compound; space group; system; experiment; method; remark; formation energy [eV per atom]
WHfTe8; P422; -; -; PBEsol; -; -0.3
TiNbSi4; F222; -; -; r2SCAN; -; -0.5
gamma-SnF2; -; -; SnF2 (C2/c): formation enthalpy = -672.1 kJ/mol (at 298 K, by solution calorimetry); MS2; doubtful: it includes the strain energy of another functional's geometry; -2.2
CaY2Te2Se2; P2/m; -; -; vdW-DF-cx; -; -1.8
Ti2Zn3Ge3; C2/m; -; -; PET-OMat-S (machine-learned potential); -; -0.2
NaC; I41/acd; -; formation enthalpy = 17.16 kJ/mol for Na2C2 (298 K); PBE+D4; doubtful: it includes the strain energy of another functional's geometry; 0.3
InAl3Hg2Se8; C2; -; -; PET-OMAD-S (machine-learned potential); -; -0.6
NaK2Cl3; P-3m1; -; -; PBE+D3(BJ); doubtful: it includes the strain energy of another functional's geometry; -2.1
AgAsO3; C2/c; -; -; SevenNet-0 (machine-learned potential); -; -0.9
AlIn4P2As3; I-4m2; -; -; PET-MAD-S 1.6 (machine-learned potential); -; -0.4
BiSbSeTe2; R3m; sheet, 1 layer; -; rev-vdW-DF2; -; -0.2
InBiAsSb; R3m; -; -; PET-OMat-S (machine-learned potential); -; 0.1
HgCdSTe; R3m; -; -; LDA; doubtful: it includes the strain energy of another functional's geometry; -0.3
AlScAs2; R-3m; -; -; PBEsol; doubtful: it includes the strain energy of another functional's geometry; -0.8
TiSiC2; P63mc; -; -; PBEsol; -; -0.1
SnHfS3Se; Cm; sheet, 1-layer; -; rev-vdW-DF2; -; -0.9
NbBiO4; I41/amd; -; -; LAK; -; -2.2
HfPdSi; Pnma; -; -; LDA; doubtful: it includes the strain energy of another functional's geometry; -1.0
Sn3TiO8; P3m1; -; -; PBE; doubtful: it includes the strain energy of another functional's geometry; -1.5
Sn4Rb2Cl5Br5; Cm; -; -; PBE; -; -1.2
3R-NbS2; -; -; NbS2 (phase not stated): formation enthalpy = -356 kJ/mol (298.15 K); MACE-MPA-0 (machine-learned potential); doubtful: it includes the strain energy of another functional's geometry; -1.0
InScN2; P4/mmm; -; -; r2SCAN+D3(BJ)-ATM; -; -1.1
GaInPAs; Cm; -; -; WC; -; -0.2
SnCd3MgSiO8; R3m; -; -; r2SCAN; -; -1.9